First-principles data

Sb2Te3 (diantimony tritelluride) (Pnma, No. 62); HSE06@PBE; calculated smallest direct gap 0.778 eV
CsNa2CuSe2 (P4mm, No. 99), at the lattice parameters of CsNa2CuTe2; HSEsol; calculated smallest direct gap 1.390 eV
ordered Mg0.75Zn0.25Te (P-43m, No. 215); GGA-PBE; calculated smallest direct gap 1.800 eV
BaSrHf2O6 (Imm2, No. 44); HSE06@PBE; calculated smallest direct gap 5.679 eV
Ga2AlN3 (P3m1), +1.6% biaxial strain in the (10-10) plane, other dimensions held; GGA-PBEsol; calculated smallest direct gap 2.062 eV; vs measured: Ga2AlN3 (alloy, P63mc): band gap = 4.09 eV (film, photoluminescence peak)
ordered Mg0.5Zn0.5Se (P3m1, No. 156); PBE0@PBE; calculated smallest direct gap 3.389 eV
SnS (stannous sulfide), 2D sheet, strained -0.75% along both in-plane axes; HSE03; calculated smallest direct gap 1.800 eV
MgSiN2 (R3m); GW (G₀W₀@PBE); calculated smallest direct gap 3.388 eV; vs measured: MgSiN2 (Pna21): smallest direct gap = 6.35 eV (film, optical transmittance)